First-principles data

Formula; Space group; System; lab value; Functional; Atomic volume [Å³ per atom]
BaSrRu2O6; Amm2, No. 38; under uniaxial strain of +1% in the [001] direction; -; MACE-MPA-0 (machine-learned potential); 13.2
CoCu; P-6m2; -; -; DFT (PBE); 11.5
Y6ScInN8; C2/m, No. 12; -; -; DFT (PBEsol); 13.7
spinel Sn3N4; -; -; -; SCAN; 13.2
ScGa4Al3N8; Pm, No. 6; under uniaxial strain of -2% in the [100] direction; -; r2SCAN meta-GGA; 11.3
t-Te; -; under biaxial strain of +1.6% in the (0001) plane; unstrained Te (P3221): volume = 33.77 Å³/atom (diffraction); r2SCAN+D3(BJ); 34.9
ZrCuPb; P63/mmc, No. 194; under biaxial strain of -1.2% in the (0001) plane; -; PW91; 19.8
HfZrO4; Pmmn, No. 59; -; -; rev-vdW-DF2; 11.1
ZrTi2N3; P-3m1, No. 164; under biaxial strain of +1.5% in the (10-10) plane; -; DFT (PBEsol); 10.3
In2TeSe; R3m; -; -; DFT-LDA; 31.2
Y2O2Se; P-3m1; -2% uniaxial strain along [0001]; -; SevenNet-l3i5 (machine-learned potential); 17.5
Al3NPAs; P3m1; +1.5% uniaxial strain along [0001]; -; vdW-DF-cx; 18.1
zincblende CdTe; -; under biaxial strain of -1% in the (111) plane; unstrained CdTe (F-43m): volume = 34.01 Å³/atom (diffraction); r2SCAN meta-GGA; 34.8
zinc-blende InP; F-43m; -; volume = 25.03 Å³/atom (diffraction); PET-OMat-S+D3(BJ) (machine-learned potential); 25.6
BaAl2ZrO6; P4/mmm, No. 123; -; -; rigid-ion Morse (force field); 10.6
RuIrCo; P3m1; +2% uniaxial strain along [11-20]; -; PET-OMat-S (machine-learned potential); 13.3
GeBiGaSe4; I-4m2, No. 119; -; -; DFT (PBE); 25.5
WMoS2Se2; P-6m2, No. 187; under uniaxial strain of -2% in the [1-100] direction; -; DFT-LDA; 18.1
SnSi3O8; Imm2; -; -; rigid-ion Morse (force field); 9.3
cubic perovskite CaTiO3; -; -; CaTiO3 (Pnma): volume = 11.17 Å³/atom (298 K, diffraction); DFT (PBEsol); 11.4
pyrite-type RuS2; Pa-3, No. 205; initial structure: pyrite; volume = 14.72 Å³/atom (diffraction); PBE+D3(BJ); 14.6
TaNb3CN3; Pmm2; -1% uniaxial strain along [001]; -; PET-OMAD-S (machine-learned potential); 10.7
AuCuSn2; Imm2, No. 44; under biaxial strain of +3% in the (100) plane; -; DFT (PBE); 22.2
Sn3GeO8; I-42m, No. 121; under biaxial strain of -2.4% in the (001) plane; -; rigid-ion Morse (force field); 10.9